Simulation summary

Formula & Space group & System & Theory & Remark & Result & experiment \\
\hline
Ca1 F2 Na2 O1 & #123 & Li-on-Na substitution (Li_Na), 1 out of 8 & DFT-PBE & - & lattice parameter a 4.670 Å; cell parameter along the c axis 4.576 Å; average bond length at the dopant site (4 nearest neighbors) 2.163 Å; volume change per atom -2.063 % & - \\
Ge1 S1 Se1 & - & neutral vacant S site (Va_S) in a sheet, simulation box of 36 atoms & HSE03 & doubtful: the step to a band edge, which was taken from another method's bands, may not hold here & calculated largest Eg near the Fermi energy 0.431 eV; calculated highest occupied to lowest unoccupied eigenvalue gap 0.000 eV & - \\
Fe1 Si1 & #194 & (101̄0) surface plane, film thickness 7.2 Å & DFT-PBE & - & surface energy σ 1.60 J m-2 & - \\
r-BN & R3m & - & DFT-HSE06 & - & calculated band gap 5.40 eV & optical gap = 5.95 eV (3-layer polytype, 8 K, micro-photoluminescence) \\
zinc blende SnGe & - & (110) surface plane, H-terminated 6.5 Å slab & PBE+SOC & - & EA 3.64 eV & - \\
Bi2 C1 Ca3 Ti1 & #187 & S-on-Bi substitution (S_Bi), 1 out of 8 & DFT-r2SCAN & doubtful & energy of substitution -2.22 eV & - \\
Al5 In1 N6 & #146 & neutral vacant Al site (Va_Al) (site 1 of 3), simulation box of 24 atoms & HSE03 & - & calculated largest Eg near the Fermi energy 1.661 eV; calculated highest occupied to lowest unoccupied eigenvalue gap 0.241 eV; net spin magnetic moment per cell 3 Bohr magnetons; maximum local spin moment 0.536 Bohr magnetons & - \\
D019 MgCd₃ & - & Ag-on-Cd substitution (Ag_Cd), 1 out of 18 & DFT-PBEsol & doubtful & energy of substitution -0.18 eV & - \\
beta-MoTe₂ & - & two-dimensional (2D) nanosheet, 2 layers thick & WC & - & near-Fermi-level density of states (DOS, window half-width ≈ 0.2 eV) 0.318 states/eV per atom & - \\
Ga1 S1 & #186 & - & PET-OMat-S+D3(BJ) (machine-learned potential) & - & V/N 21.4 Å³/atom & Ga1 S1 (P63/mmc): volume = 21.57 Å³/atom (diffraction) \\
Mo1 S1 Se2 Te1 W1 & #6 & - & PBE0 & - & calculated band gap 1.89 eV & - \\
YScTa2O8 & P2 & neutral O vacancy (next to 1 Sc, 1 Ta and 1 Y), 24-atom cell & DFT-PBE & - & calculated largest Eg near the Fermi energy 2.970 eV; calculated highest occupied to lowest unoccupied eigenvalue gap 0.773 eV & - \\
In2Al2BAs5 & Cm & (010) surface, 7.9 Å film & HSE06@PBE & - & EA 4.03 eV & - \\
TaMoS4 & - & sheet & DFT-r2SCAN & doubtful: the cell and its end members may not have kept one structure & mixing energy relative to isostructural MoS₂ and TaS₂ sheets 11.78 meV/atom & - \\
2H-Ag & - & - & DFT-PBE & - & V/N 17.9 Å³/atom & volume = 17.81 Å³/atom (diffraction) \\
rock salt TiC & #225 & W-on-Ti substitution (W_Ti), 1 out of 16 & PET-OMat-S (machine-learned potential) & - & energy of substitution 0.77 eV & - \\